First-principles data

Formula & Space group & System & Theory & Remark & Result & observed \\
\hline
MgZn$_3$Se$_3$Te & P3m1 & - & HSEsol & - & calculated maximum gap around the Fermi energy 1.499 eV; calculated electronic gap between occupied and empty levels 1.499 eV & - \\
NaLi$_2$AgI$_4$ & I$\bar{4}$2m & - & PET-MAD-S 1.6+D3(BJ) (machine-learned potential) & - & formation energy per atom -1.3 eV/atom & - \\
Cu$_2$HgSnS$_4$ & I$\bar{4}$2m & - & r2SCAN0 & doubtful: the step to a band edge, which was taken from another method's bands, may not hold here & calculated maximum gap around the Fermi energy 1.653 eV; calculated electronic gap between occupied and empty levels 1.653 eV & band gap = 0.83 eV (powder, UV/Vis/NIR diffuse reflectance) \\
HfIrAl$_5$ & P4/mmm & neutral Hf-on-Ir antisite (HfIr), 56-atom cell, from the pure elements & r2SCAN+rVV10 & - & E$_f$ 5.2 eV & - \\
AcHgO$_6$I & P312 & - & sX-LDA & - & calculated maximum gap around the Fermi energy 3.083 eV; calculated electronic gap between occupied and empty levels 3.083 eV & - \\
PdAl$_2$ & Fm$\bar{3}$m & Pd-site Co (CoPd), 1 in 8 & AM05 & doubtful: it includes the strain energy of another functional's geometry & energy of substitution 0.8 eV & - \\
Ta$_2$Nb & I4/mmm & - & HSE06 & - & density of states within about 0.2 eV of the Fermi energy 1.169 states/eV per atom; avg. Fermi velocity v$_F$ 5.651 10⁵ m/s & - \\
Ti$_2$Te & I4/mmm & (110)-oriented surface, 12.3 Å film & HISS & - & calculated bandgap energy 0.0 eV & - \\